Simulation summary

GeSi2N4 (Pm, monoclinic) by DFT (PBEsol) -> volume 11.1 Å3/atom
Li2CuVS4 (P-42m, tetragonal) by BLYP -> volume 25.6 Å3/atom
B2NP (P3m1) by DFT (PBE) -> volume 8.9 Å3/atom
InBP2 (R3m, rhombohedral) by DFT (PBEsol) -> volume 17.9 Å3/atom
rock-salt zirconium(IV) carbide by PW91 -> volume 13.0 Å3/atom; vs lab value: volume 12.98 Å³/atom (298 K, diffraction)
GeSc2Te4 (I-4m2, tetragonal) by PET-OMAD-S (machine-learned potential) -> volume 28.0 Å3/atom
ScHO2 (Cmc21, orthorhombic) by r2SCAN+D3(BJ) -> volume 10.5 Å3/atom
KMgAs (P4/nmm) by r2SCAN meta-GGA -> volume 26.7 Å3/atom
GeSiO4 (P21, monoclinic) by DFT (PBE) -> volume 15.4 Å3/atom
Na8IrPtO8 (P4/m, tetragonal) by SevenNet-0 (machine-learned potential) -> volume 14.4 Å3/atom
LiSe (P63/mmc, hexagonal) by DFT (PBEsol) -> volume 18.8 Å3/atom
L12 VIr3 by r2SCAN meta-GGA -> volume 13.8 Å3/atom; vs lab value: volume 13.85 Å³/atom (diffraction)
β-gallium sesquioxide by DFT (PBEsol) -> volume 10.6 Å3/atom; vs lab value: volume 10.44 Å³/atom (273 K, diffraction)
fluorite-type cobalt disilicide (Fm-3m, cubic) by r2SCAN meta-GGA -> volume 12.5 Å3/atom; vs lab value: volume 12.87 Å³/atom (diffraction)
Al3InP2As2 (Pm, monoclinic) by GFN1-xTB (tight binding) -> volume 22.5 Å3/atom
NaLi3F4 (Pm-3m, cubic) by DFT (PBEsol) -> volume 9.5 Å3/atom
In4GaAs5 (Cm, monoclinic) by DFT-LDA -> volume 26.3 Å3/atom
BaSrO2 (P4/mmm, tetragonal) by PBE+D3(BJ) -> volume 19.5 Å3/atom
WTeMoO9 (P3m1, trigonal) by DFT (PBE) -> volume 13.8 Å3/atom
Pd12Zr2GeSi3 (P-6, hexagonal) by PET-OMAD-S (machine-learned potential) -> volume 14.7 Å3/atom
CdInAlO4 (R3m, rhombohedral) by MACE-MPA-0 (machine-learned potential) -> volume 12.7 Å3/atom
GaAlAsSb (Pmm2, orthorhombic) by PBE+D3(BJ) -> volume 26.0 Å3/atom
RuPtGeSi (P21) by DFT (PBE) -> volume 14.4 Å3/atom
AlGa3N4 (P3m1, trigonal) by DFT (PBEsol) -> volume 11.1 Å3/atom
YBiI6 (R3, rhombohedral) by PBE+D3(BJ) -> volume 41.8 Å3/atom
La2Pd2Cd (P4/mbm, tetragonal) by MACE-MPA-0 (machine-learned potential) -> volume 25.3 Å3/atom
Sb2SeTe2 (R3m, rhombohedral) by MACE-MPA-0+D3(BJ) (machine-learned potential) -> volume 29.5 Å3/atom; vs lab value: Sb2SeTe2 (R-3m): volume 30.32 Å³/atom (302 K, diffraction)
InGaNAs (R3m) by PET-MAD-S 1.6 (machine-learned potential) -> volume 19.0 Å3/atom
delta-tungsten mononitride (P-6m2, hexagonal) by DFT (PBE) -> volume 10.4 Å3/atom; vs lab value: volume 10.23 Å³/atom (diffraction)
Li2BaGa2 (I4/mmm, tetragonal) by DFT (PBEsol) -> volume 23.4 Å3/atom
SnSiGe2 (P-4m2, tetragonal) by PET-MAD-S 1.6 (machine-learned potential) -> volume 24.9 Å3/atom
RbZnCl3 (P63/mmc) by DFT (PBEsol) -> volume 25.1 Å3/atom